formula	space group	case	theory	result	experiment
orthorhombic Y4PdPt	Pmc21, no. 26	-	r²SCAN	modulus of elasticity in shear 22 GPa; Young's modulus 61 GPa	-
trigonal Sb4As2Te3	P-3m1, no. 164	-	r²SCAN+D4	mean atomic volume 29.0 Å³/atom	-
MgHfN2	I41/amd	-	HSE	computed direct gap Eg^dir 1.78 eV	-
A-site-ordered perovskite BaLaCo2O6	P4/mmm, no. 123	double counting: following, bands: r2scan, kelvin: 600	r²SCAN+DMFT at 600 K	magnetic-ion contribution to the states at the poorer edge of the DMFT gap (0 if there is no gap or a wide band sets it) 0.00 %	-
monoclinic NiTa2N4	P2/c, no. 13	NSP calculation	r²SCAN	computed energy band gap 0.67 eV	-
trigonal Mg3AgSb3	P3m1, no. 156	-	r²SCAN+rVV10	mass per unit volume 5.18 g/cm³; decomposition energy ΔEd (compound minus competing phases) 41 meV per atom; cohesive energy (E_coh) 2.74 eV/atom; density of states at the Fermi level 0.14 per eV per atom	-
orthorhombic Ge2WO7	C2221, no. 20	-	r²SCAN+rVV10	E_f -1.99 eV/atom	-
MgHfSe3	R-3	-	r²SCAN+rVV10	mean atomic volume 23.7 Å³/atom	-
HgGeSb2	I-42d	-	r²SCAN	mean atomic volume 31.6 Å³/atom	-
cristobalite-type boron phosphate	-	gap: G0W0	the Bethe-Salpeter equation (on r²SCAN's bands, from G0W0's gap)	computed E_opt (lowest bright exciton, QP gap from G0W0) 10.80 eV	-
tetragonal SrBeO2	I-42d, no. 122	-	r²SCAN	mass per unit volume 4.75 g/cm³; cohesive energy (E_coh) 5.62 eV/atom	-
Sr4Sb2O9	P21/c	-	r²SCAN	modulus of elasticity in shear 56 GPa; Young's modulus 145 GPa	-
Mo4Te3	P21/m	-	r²SCAN+rVV10	mass per unit volume 7.28 g/cm³; decomposition energy ΔEd (compound minus competing phases) 65 meV per atom; cohesive energy (E_coh) 4.66 eV/atom; density of states at the Fermi level 0.42 per eV per atom	-
monoclinic BeNiO2	P2/m, no. 10	-	HSE	highest magnetic moment on any atom 1.72 Bohr magnetons; net magnetization 0.00 T; ferromagnetic stabilization energy relative to the lowest competing magnetic order -3 meV per magnetic atom	-
zinc-blende BP	F-43m	-	HSE	computed direct gap Eg^dir 4.34 eV	BP (F-43m): smallest direct gap 4.25 eV (film, photo- and electroreflectance)
Mo2Mn3Si	P63/mmc	(21-30) surface	r²SCAN+rVV10	surface energy γ 2.61 J m⁻²	-
monoclinic CoMnSe3	C2/m, no. 12	-	r²SCAN+rVV10	magnetization M 1.00 μB per atom	-
orthorhombic La2TiN3	Immm, no. 71	-	r²SCAN	mean atomic volume 15.9 Å³/atom	-
LaCrS3	Pnma	-	r²SCAN	mass per unit volume 4.81 g/cm³; decomposition energy ΔEd (compound minus competing phases) -21 meV per atom; cohesive energy (E_coh) 5.06 eV/atom	LaCrS3 (triclinic): density 4.24 g/cm³ (single crystal, X-ray density)
tetragonal MnNiCu2Al2	P4/mmm, no. 123	-	r²SCAN	E_f -0.34 eV/atom	-
monoclinic GeSeS	Cc, no. 9	-	r²SCAN+rVV10	E_f -0.34 eV/atom	-
Si3P2H6	I213	-	r²SCAN	magnetization M 0.00 μB per atom	-
monoclinic ordered In0.5Ga1.5O3	Cm, no. 8	-	r²SCAN	computed energy band gap 2.34 eV	In0.5Ga1.5O3 (alloy, monoclinic beta-Ga2O3 type (dominant), C2/m): band gap 4.55 eV (film)
La3ScGe3	Cc	-	r²SCAN	mass per unit volume 5.97 g/cm³; decomposition energy ΔEd (compound minus competing phases) 61 meV per atom; cohesive energy (E_coh) 4.83 eV/atom; density of states at the Fermi level 0.42 per eV per atom	-